Calculated properties

Task: estimate the revPBE+D3(BJ) result for a sheet of InSe [R3m] (2 layers).
Answer: E_vac − E_VBM 5.55 eV

Q: What does DFT-PBE give for the (110) surface plane of zinc-blende ZnSe [F-43m, cubic] (8.0 Å film)?
A: The E_vac − E_VBM is 5.89 eV.
Experimentally, the (110) surface of ZnSe (F-43m) has an ionisation energy of 6.82 eV ((110) face, photothreshold).

Task: estimate the PBE+D3+U result for the (10-10) surface plane of zincite (zinc oxide) (11.2 Å film).
Answer: E_vac − E_VBM 6.08 eV
Experiment gives it an ionisation energy of 7.82 eV ((10-10) face).

Q: What does PBE+D3(BJ) give for a sheet of Bi2Sb2SeTe5 [Cm] (1 layer) (remark: doubtful)?
A: The E_vac − E_VBM is 5.13 eV.

Q: What does DFT-PBEsol give for the (100) surface of MgZn5O6 [C2] (4.8 Å film)?
A: The E_vac − E_VBM is 6.01 eV.

Task: estimate the vdW-DF result for the (001) surface plane of cristobalite-type germanium dioxide [P4_12_12, tetragonal] (10.8 Å film).
Answer: E_vac − E_VBM 8.03 eV

Q: What does DFT-PBEsol give for the (010) surface plane of β-bismuth trifluoride (10.8 Å film)?
A: The E_vac − E_VBM is 8.30 eV.

Q: What does r²SCAN+rVV10 give for an ultrathin sheet of Sb2Se3 (antimony selenide) [Pnma, orthorhombic] (4 layers)?
A: The E_vac − E_VBM is 5.17 eV.
Experimentally, Sb2Se3 (orthorhombic, Pbnm setting, Pnma) has an ionisation energy of 5.13 eV ((100) face, XPS valence band edge and secondary electron cut-off).

Task: estimate the DFT (r2SCAN) result for the (11-20) surface plane of ordered SnSe0.5Te0.5 [R-3m, rhombohedral] (8.7 Å film).
Answer: E_vac − E_VBM 4.71 eV

Task: estimate the optB88-vdW result for an ultrathin sheet of Cu2S2Se2W [Cmm2, orthorhombic] (1 layer) (remark: doubtful).
Answer: E_vac − E_VBM 5.67 eV

Q: What does LAK give for an ultrathin sheet of AlGaIn4Se6 (remark: doubtful)?
A: The E_vac − E_VBM is 6.19 eV.

Q: What does DFT (r2SCAN) give for a neutral Se-site vacancy (V_Se) in a sheet of ordered GeS0.5Se0.5 (32-atom cell) (remark: doubtful)?
A: The E_vac − E_VBM is 4.59 eV.

Task: estimate the DFT-PBEsol result for the (10-10) surface plane of hexagonal zinc sulfide (13.3 Å film).
Answer: E_vac − E_VBM 6.04 eV
As measured, ZnS (phase not stated) has an ionisation energy of 7.5 eV.

Q: What does HSE06@PBE give for the (010) surface plane of AlAs2Ga3P2 [Cm, monoclinic] (4.0 Å film)?
A: The E_vac − E_VBM is 5.95 eV.

Q: What does DFT (LDA) give for the (100) surface plane of GeSi3Sn2 [Imm2, orthorhombic] (6.1 Å film, hydrogen-capped)?
A: The E_vac − E_VBM is 4.52 eV.

Task: estimate the PBE0@PBE result for the (100) surface of CaSrO4 [I422] (12.1 Å film).
Answer: E_vac − E_VBM 5.44 eV

Task: estimate the DFT-PBE result for the (0001) surface plane of beta-silicon nitride [P6_3/m, hexagonal] (5.9 Å film).
Answer: E_vac − E_VBM 6.15 eV

Task: estimate the HSE06@PBE result for the (001) surface plane of trirutile-type magnesium tantalate (18.4 Å film).
Answer: E_vac − E_VBM 8.77 eV

Task: estimate the DFT-PBEsol result for the (10-10) surface of wurtzite AlN [P63mc] (10.8 Å film).
Answer: E_vac − E_VBM 5.78 eV
In the lab, AlN (P63mc) shows an ionisation energy of 9.5 eV (air-exposed epitaxial film, unchanged after sputter and anneal, synchrotron ARUPS).

Q: What does HSEsol give for a sheet of MoSe2?
A: The E_vac − E_VBM is 5.82 eV.

Task: estimate the DFT (r2SCAN) result for the (110) surface plane of HfMoN2O2 [C2/m, monoclinic] (3.7 Å film).
Answer: E_vac − E_VBM 6.11 eV

Q: What does DFT-PBE give for the (100) surface plane of YTaO4 (yttrium tantalate) [P2_1, monoclinic] (15.3 Å film)?
A: The E_vac − E_VBM is 6.92 eV.

Q: What does PW91 give for the (100) surface plane of beta-gallium oxide [C2/m, monoclinic] (6.1 Å film)?
A: The E_vac − E_VBM is 7.09 eV.

Q: What does DFT-PBE give for an ultrathin sheet of Pd2Pt2S3Se4Te (remark: doubtful)?
A: The E_vac − E_VBM is 5.44 eV.

Q: What does MS2 give for the (11-20) surface of In3PAsSb [P3m1] (4.3 Å film)?
A: The E_vac − E_VBM is 5.18 eV.

Task: estimate the DFT (r2SCAN) result for a (110) film of InSb (about 9 Å thick, with As for the outermost Sb).
Answer: E_vac − E_VBM 4.92 eV

Task: estimate the DFT-PBE result for the (001) surface plane of theta-alumina [C2/m, monoclinic] (21.9 Å film).
Answer: E_vac − E_VBM 6.78 eV

Task: estimate the DFT-PBE result for a sheet of Bi2InSbTe3Se3.
Answer: E_vac − E_VBM 5.44 eV

Task: estimate the HSE06@PBE result for the (010) surface of InGaAlAs3 [Imm2] (8.2 Å film).
Answer: E_vac − E_VBM 5.38 eV

Q: What does PBE+D3(BJ) give for an ultrathin sheet of rhombohedral tungsten disulfide (4 layers) (remark: doubtful)?
A: The E_vac − E_VBM is 4.91 eV.
In experiments on WS2 (R3m), the ionisation energy is 5.74 eV (film, 1 layer).

Task: estimate the HSE06@PBE result for an ultrathin sheet of 2H-tungsten ditelluride (1 layer).
Answer: E_vac − E_VBM 4.82 eV

Q: What does DFT (r2SCAN) give for the (10-10) surface of wurtzite CdS [P63mc] (14.5 Å film)?
A: The E_vac − E_VBM is 6.21 eV.
In the lab, CdS (P63mc) shows an ionisation energy of 7.26 eV (photoemission).